Simulation summary

| compound | symmetry | system | method | remark | result | expt. |
|---|---|---|---|---|---|---|
| NpSbSe | P4/nmm | neutral interstitial Sb, 24-atom host supercell, chemical potentials taken from the elemental phases | PBEsol | - | formation energy 3.32 eV | - |
| Zr3Fe2Cu2P4 | P-3m1 | Ta substitutional on Zr (next to 6 Cu and 6 P), 1/9 substitution | WC | - | density of states within about 0.4 eV of the Fermi energy 0.504 states/eV per atom | - |
| rhombohedral β-CuCNS | - | - | r2SCAN | - | cell parameter a 3.785 Å; c lattice constant 16.38 Å | a = 3.857, c = 16.449 Å (3-layer polytype, powder X-ray diffraction) |
| In7GaSe5S3 | P3m1 | - | M05-2X | - | calculated widest band gap in the vicinity of the Fermi level 3.439 eV; calculated energy gap between occupied and unoccupied states 3.439 eV | - |
| Ru2Rh2Co3 | R3m | - | PET-OMat-S (machine-learned potential) | without LO-TO splitting | ω_max(Γ) 256 cm-1 | - |
| AlSb | - | Ru substitutional on Al, 1/16 substitution | PBEsol | - | net spin magnetisation per cell 1 μB; largest atomic spin magnetic moment 0.452 μB | - |
| Ti3V5Cr16 | P-43m | - | SCAN+rVV10 | doubtful: it includes the strain energy of another functional's geometry | mixing energy relative to TiCr2 and VCr2 in the Fd-3m structure -11.16 meV atom⁻¹ | - |
| ThS2 | Fm-3m | neutral S vacancy, supercell of 48 atoms, under sulfur-rich conditions | r2SCAN | - | formation energy 4.45 eV | - |
| ScHfTi2Sb2 | I4mm | Mo substituting for Ti, 1 in 10 | PBEsol | - | density of states within about 0.4 eV of the Fermi energy 0.762 states/eV per atom | - |
| Hf3Pd4Si4 | Immm | Ge substituting for Si (next to 6 Hf, 2 Pd and 1 Si), 12.5% Ge | PBEsol | - | density of states within about 0.4 eV of the Fermi energy 0.329 states/eV per atom | - |
| Ti5TaCo6 | Cmmm | (010) slab, 12.5-Å-thick slab | PBEsol | - | E_vac − EF 4.16 eV | - |
| PtN2 | Pa-3 | Mo substituting for Pt, 1 in 16 | LDA | doubtful: the moment doesn't fit the electron count, so bands are partly filled on this k-mesh | net spin magnetisation per cell 2.264 μB; largest atomic spin magnetic moment 1.816 μB | - |